Simulation summary

Task: estimate the GGA-PBE result for the neutral H interstitial (H_i) in α-germanium nitride (28-atom supercell).
Answer: displacement d_max of the most displaced host atom 0.255 Å

Q: What does PBE+D3(BJ) give for a neutral vacancy on the S sublattice (V_S) (next to 2 Hf and 1 Ta) in monoclinic HfTaS2Se2 in Pm, #6 (24-atom supercell)?
A: The avg. 1NN radial relaxation around the defect (+ outward, − inward) is 0.306 Å and the displacement d_max of the most displaced host atom is 0.423 Å.

Task: estimate the GGA-PBEsol result for the (010) surface of orthorhombic Cd3SeTe2 in Imm2, #44 (20.6 Å thick).
Answer: electron affinity 4.6 eV

Q: What does PW91 give for the (100) surface of tetragonal hafnium oxide (3.6 Å thick)?
A: The ionization potential is 6.2 eV.

Q: What does GGA-PBE give for a neutral vacancy on the Sc sublattice (V_Sc) (site 1 of 4) in monoclinic ordered Sc0.75In0.25N in C2/m, #12 (32-atom supercell)?
A: The computed widest band gap in the vicinity of the Fermi level is 1.345 eV and the computed HOMO-LUMO gap is 0.000 eV.

Q: What does LDA give for a neutral Ag-on-Al antisite in AgCuAl in P3m1 (27-atom cell) (remark: doubtful)?
A: The D(E) averaged from about 0.4 eV below to about 0.4 eV above EF is 0.335 states/eV per atom.

Q: What does LDA give for the (010) surface of orthorhombic PbGeSSe in Pmn2_1, #31 (11.5 Å thick)?
A: The ionization potential is 3.9 eV.

Task: estimate the CHGNet 0.3.0 (machine-learned potential) result for the (111) surface of L12 Ag3Mg (4.8 Å thick).
Answer: surface energy per unit area 0.4 J/m^2

Task: estimate the PBE+D3(BJ) result for a sheet of Sb4S3Se3 in P2/m (3 layers).
Answer: average distance from each atom to its closest neighbor 2.724 Å, separation of the outermost nuclei along the surface normal 26.05 Å and average layer-to-layer distance 9.538 Å

Task: estimate the MACE-MPA-0+D3(BJ) (machine-learned potential) result for a Sc-on-Mo substitution (Sc_Mo) in trigonal WMoS2Se2 in P3m1, #156 (1 in every 4 substituted).
Answer: ΔE_sub -0.6 eV

Q: What does GGA-PBE give for shandite Co3Sn2S2?
A: The largest single-site spin moment (m_max) is 0.351 μB.
Experiment gives it an ordered moment of 0.3 μB (rhombohedral shandite, for Co, earlier transport measurements as cited).

Q: What does r²SCAN give for hexagonal titanium niobium indium carbide (TiNbInC) in P-6m2, #187?
A: The D(E) averaged from about 0.2 eV below to about 0.2 eV above EF is 0.354 states/eV per atom.

Task: estimate the HSEsol result for trigonal silver aluminum indium oxide (Ag2AlInO4) in P-31m, #162.
Answer: computed band gap 2.2 eV

Task: estimate the GGA-PBEsol result for the (100) surface of tetragonal cobalt zirconium silicide (Co2ZrSi2) in I4/mmm, #139 (3.7 Å thick).
Answer: average distance from each atom to its closest neighbor 2.303 Å, film thickness measured between the outermost atomic centers 2.440 Å and shortest interatomic distance d_min 2.206 Å

Q: What does SCAN give for a sheet of Ga2TeSe in P63mc (2 layers) (remark: doubtful)?
A: The electron affinity is 4.4 eV.

Q: What does GGA-PBEsol give for the (11-20) surface of Pb2SSe in P3m1 (8.4 Å film)?
A: The surface energy per unit area is 0.3 J/m^2.